DFT results

At the r2SCAN level, AgZn₂InO₄ in I4̄2m shows a mass density of 6.296 g cm⁻³, a nearest-neighbor distance averaged over all atoms of 2.033 Å, a unit-cell edge length a of 4.758 Å, a c-axis length of 9.728 Å and an O-site bond length averaged over the 4 nearest neighbours of 2.085 Å.

According to LDA, K4SnGeSe2Te2 in Pm has a me* of 0.31 m_0.

At the rVV10 level, SnPtMo2S8 in P-6m2 shows a mass density of 5.258 g cm⁻³, a nearest-neighbor distance averaged over all atoms of 2.498 Å, a unit-cell edge length a of 3.386 Å, a c-axis length of 24.24 Å and a Sn-site bond length averaged over the 6 nearest neighbours of 2.570 Å.

At the MACE-MPA-0+D3(BJ) (machine-learned potential) level, Ca₃BBiO₃ in P6₃/mmc shows a minimum optical phonon frequency ω_min at the Γ point (imaginary modes negative) of 55.72 1/cm.

According to r2SCAN, Be2CdHgS4 in I-4 has a mass density of 4.985 g cm⁻³, a nearest-neighbor distance averaged over all atoms of 2.230 Å, a unit-cell edge length a of 5.476 Å, a c-axis length of 10.20 Å and a S-site bond length averaged over the 2 nearest neighbours of 2.125 Å.

According to HSE06, ZrTiC2 in Pmmn has a DOS within ~0.2 eV of EF of 0.092 states/eV per atom, a Voigt–Reuss–Hill shear modulus of 186.3 GPa, a polycrystalline Young's modulus (Hill) of 448.2 GPa, a Poisson's ratio from the Hill-averaged bulk and shear moduli of 0.203, a longitudinal acoustic velocity (polycrystalline average) of 9.206 km/s and a transverse elastic wave velocity in the polycrystal of 5.622 km/s.

At the HSE06 level, Rb₂BaPtO₄ in I4̄m2 shows a volume of 18.7 Å3/atom.

According to LDA, 4H-zinc sulphide in P6₃mc (+0.5% uniaxial strain along [0001]) has a volume of 18.5 Å3/atom. In the lab, unstrained ZnS (4-layer polytype, P63mc) shows a volume of 19.81 Å³/atom (diffraction).